Computed values

Calculations on Sr₂InNbO₆ [Fm3̄m, cubic] with PBE0 yield a theoretical direct band gap of 6.100 eV.

Calculations on V₂WTa [Fm3̄m, cubic] with vdW-DF yield a bulk modulus of 211 GPa.

Calculations on YSc₂N₃ [P4/mmm, tetragonal] with PET-MAD-S 1.6 (machine-learned potential) (remark: without LO-TO splitting) yield a top zone-centre optical mode of 622 cm-1.

Calculations on alpha-quartz SiO2 [P3221] (-1.2% uniaxial strain along [0001]) with SevenNet-0+D3(BJ) (machine-learned potential) yield an energy relative to the unstrained structure of 0.543 meV atom⁻¹ and a uniaxial stress σ (positive in tension) of -1.152 GPa.

Calculations on CeLaSb₂Te₂ [P4mm, tetragonal] (-1.5% uniaxial strain along [100], other dimensions held) with PBEsol yield a largest local spin magnetic moment μ_spin of 0.570 μ_B, an energy relative to the unstrained structure of 2.300 meV atom⁻¹ and a uniaxial stress σ (positive in tension) of -1.690 GPa.

With r²SCAN, we obtain for Y2AlN3 [C2/m] a hole effective mass (harmonic mean over directions) of 0.376 m0.

With PBE, we obtain for TiMo₂ [Fmmm, orthorhombic] (-1% uniaxial strain along [010]) a theoretical band-gap energy of 0.00 eV.

With r²SCAN, we obtain for lutetium niobate [P2/c, monoclinic] (+1.5% biaxial strain in the (001) plane) a lattice parameter a of 5.135 Å, a cell length b of 5.444 Å, a length of lattice vector c of 5.203 Å, a density of 7.617 g/cm^3, an average nearest-neighbor distance of 1.966 Å and a smallest first-neighbour distance of oxygen of 1.864 Å.

With PBEsol, we obtain for cubic cesium germanium iodide [Pm3̄m, cubic] a hole effective mass (harmonic mean over directions) of 0.034 m0.

Calculations on ordered Ba₀.₅Sr₀.₅RuO₃ [P4/mmm, tetragonal] with SevenNet-0 (machine-learned potential) (remark: without LO-TO splitting) yield a top zone-centre optical mode of 548 cm-1.

Calculations on a 2D slab of germanium monosulfide with SevenNet-0 (machine-learned potential) (remark: doubtful: it relaxed to a cell whose proportions differ from the given one's by over 8%) yield an average in-plane Young's modulus of the sheet of 17.32 N/m.

Calculations on Cd₂ZnSe₃ [Imm2, orthorhombic] with r²SCAN yield an electron effective mass of 0.10 m0.

With PET-OMat-S (machine-learned potential), we obtain for TiCo6Sn3Si3 [P3m1] a VRH shear modulus G of 74.94 GPa, a modulus of elasticity (Hill average) of 194.3 GPa, a C11 of 244.8 GPa, a C12 of 95.30 GPa, a C13 of 101.6 GPa and a C33 of 372.9 GPa.

Calculations on ordered CsCuBr₁.₅Cl₁.₅ [Fmm2, orthorhombic] (on the lattice of Cs2Au2Br3Cl3) with HSE06 yield a theoretical band-gap energy of 0.80 eV.

With PBEsol, we obtain for Hf₃Mo₂CrN₆ [P3m1, trigonal] (remark: not the ground state) a ΔEf of -0.97 eV per atom.

Calculations on K₅NaSe₃ [P6̄2m, hexagonal] with revPBE+D3(BJ) yield a V/N of 34.5 Å^3/atom.

Calculations on CdMnSe₂ [P3m1, trigonal] with r²SCAN+rVV10 yield a net spin moment of 1.25 μB/atom.

Calculations on GaScBN₃ [Amm2, orthorhombic] with LDA yield a hole effective mass (harmonic mean over directions) of 3.529 m0.

With PBEsol, we obtain for scandium aluminate [R3̄c, rhombohedral] (at 5 GPa) a V/N of 9.2 Å^3/atom. Experiment gives ScAlO3 (Pnma) at ambient pressure a volume of 9.30 Å³/atom (293 K, diffraction).

Calculations on La₃AlB [Pm3̄m, cubic] (on the lattice of La3AlC) with PBE yield a DOS within ~0.2 eV of EF of 0.975 states/eV per atom.

With r²SCAN+D3(BJ), we obtain for HfCl3 [P63/mcm] (at 1.5 GPa) a V/N of 23.7 Å^3/atom.

Calculations on a 2D slab of SnCdSe₂ (+0.75% uniaxial strain along a shortest lattice vector) with HSE06@PBE (remark: doubtful) yield an electron affinity of 3.86 eV.

Calculations on PbSi2N4 [I-42d] with LAK (remark: doubtful) yield a hole effective mass (harmonic mean over directions) of 3.155 m0.

Calculations on TlGaPAs [Pmm2, orthorhombic] with PET-OMat-S (machine-learned potential) yield a frequency of the lowest Γ-point optical mode (negative values denote imaginary frequencies) of 43.34 cm-1.